DFT results

GGA-PBEsol predicts that SrMo2SiGeC (P4mm) has a density of states within about 0.4 eV of the Fermi level of 0.470 states/eV per atom, a highest zone-centre vibration of the computed cell of 717.0 cm⁻¹ and an energy of mixing from SrMo2Si2C and SrMo2Ge2C in the P4/mmm structure of -3.675 meV/atom.
HISS predicts that CaGe2O5 (P-1) (-1% biaxial strain in the (100) plane) has a volume of 11.1 Å³/atom. Measurements on unstrained CaGe2O5 (P-1) find a volume of 11.35 Å³/atom (diffraction).
MACE-MPA-0 (machine-learned potential) gives CdPb$_2$Se$_2$Te (P3m1, #156) a lowest optical phonon at the zone centre (negative if imaginary) of 40.55 cm⁻¹.
HSE12 gives HgCdSeTe (R3m, #160) (+3% isotropic strain within the (0001) plane) a theoretical band gap of 0.50 eV.
r²SCAN gives ZnIrPt$_2$ (Cmmm, #65) a theoretical band gap of 0.00 eV.
rVV10 gives CaAt$_2$ (P-3m1, #164) a volume of 43.1 Å³/atom.
MACE-MPA-0 (machine-learned potential) gives La2AlSn (Amm2) a volume of 30.7 Å³/atom.
r²SCAN gives Ti$_2$N$_2$O (Fmmm, #69) a volume of 14.1 Å³/atom.
DD-r2SCANH predicts that rhombohedral Al$_4$C$_3$ (+2% biaxial strain in (10-10), no Poisson relaxation) has a theoretical band gap of 2.23 eV. Measurements on unstrained Al4C3 (R-3m) find a band gap of 3.0 eV (approximate value).
PET-MAD-S 1.6 (machine-learned potential) gives MgCaSF$_2$ (P4mm, #99) a lowest optical phonon at the zone centre (negative if imaginary) of 134.0 cm⁻¹, a mean lattice thermal conductivity at 300 K of 6.537 W/(m K), a lattice thermal conductivity across the c axis at 300 K of 7.276 W/(m K), a lattice thermal conductivity along the c axis at 300 K of 5.059 W/(m K) and a mean lattice thermal conductivity at 300 K with a single isotope of each element of 6.588 W/(m K).
HSE06 predicts that HfCuGe (P4/nmm) has a theoretical band gap of 0.00 eV.
MACE-MPA-0 (machine-learned potential) gives full-Heusler SnCo$_2$Hf a lowest optical phonon at the zone centre (negative if imaginary) of 152.0 cm⁻¹.
OFR2 predicts that In7PSb6 (I-4m2) has a theoretical band gap of 0.00 eV.
r²SCAN gives Ga$_2$AuZnBa (Imm2, #44) a volume of 22.4 Å³/atom.
LDA predicts that Au3TaSSe3 (R3m) has a lowest optical phonon at the zone centre (negative if imaginary) of 33.45 cm⁻¹.
HSE06 predicts that vacancy-ordered double perovskite Rb2HfCl6 (Fm-3m) has a formation energy of -2.13 eV/atom.
HSE06 predicts that VTaZnO$_6$ (P1, #1) (+2% isotropic strain within the (001) plane) has a theoretical band gap of 4.07 eV.
MS2 gives Fe$_2$MnSi (Fm-3m, #225) (+3.6% shear deformation between [110] and [001]) a density of states within about 0.2 eV of the Fermi level of 0.818 states/eV per atom, a mean Fermi velocity of 1.554 10⁵ m/s, a spin polarisation near the Fermi level of 99.90 % and a largest spin moment on one atom of 2.323 μB.
MACE-MPA-0 (machine-learned potential) gives CdZr$_2$ (P6$_3$/mmc, #194) a formation energy of -0.05 eV/atom.
HSE06 predicts that ZnCu$_2$SiSe$_2$Te$_2$ (Fmm2, #42) (-1% uniaxial deformation along [001]) has a theoretical band gap of 1.02 eV.
MS-B86bl predicts that B$_4$As$_3$P (Cm, #8) has a volume of 13.3 Å³/atom.
SevenNet-l3i5 (machine-learned potential) gives Y$_3$PS$_2$ (Immm, #71) a bulk modulus of 88 GPa.
r²SCAN predicts that Rb2TeO2F4 (I4/m) (-0.8% uniaxial strain along [001]) has a static dielectric constant of 4.9.
PET-OMat-S (machine-learned potential) gives La2NiO2 (I4/mmm) a highest zone-centre vibration of the computed cell of 491.4 cm⁻¹.